DFT results

With PET-MAD-S 1.6 (machine-learned potential), we obtain for VRu2Ga in P4/mmm a relative energy E_rel (reference: Fm-3m ordering) of 70.62 meV per atom.

With HSE06, we obtain for wurtzite InP in P63mc (-2.4% biaxial strain in the (10-10) plane, other dimensions held) a computed band gap of 1.74 eV. As measured, InP (P63mc) has a band gap of 1.42 eV (nanostructure, 300 K, photoluminescence).

Calculations on rutile-type ZrO2 with HSE06 yield a heat of formation of -3.61 eV atom⁻¹. Experiment gives ZrO2 (phase not stated) a formation enthalpy of -1100.6 kJ/mol, or -3.8023 eV/atom (298 K).

With r2SCAN, we obtain for TaTiW2 in Pm-3m a near-Fermi-level density of states (DOS, window half-width ≈ 0.4 eV) of 1.145 states/eV per atom and a relative energy E_rel (reference: Fm-3m ordering) of 10.64 meV per atom.

With HSE06, we obtain for MoGeO4 in Pmmm a computed band gap of 0.00 eV.

With PET-OMat-S (machine-learned potential), we obtain for Mg2HgZnS4 in R3m (R3m order with 10% unlike pairs) a cell volume per atom of 23.3 Å3/atom.

With PET-OMat-S (machine-learned potential), we obtain for Ta4CoAl3 in Cm a compression modulus of 158 GPa.

With PBEsol, we obtain for SmSb2O4Cl in P4/mmm a computed band gap of 0.00 eV.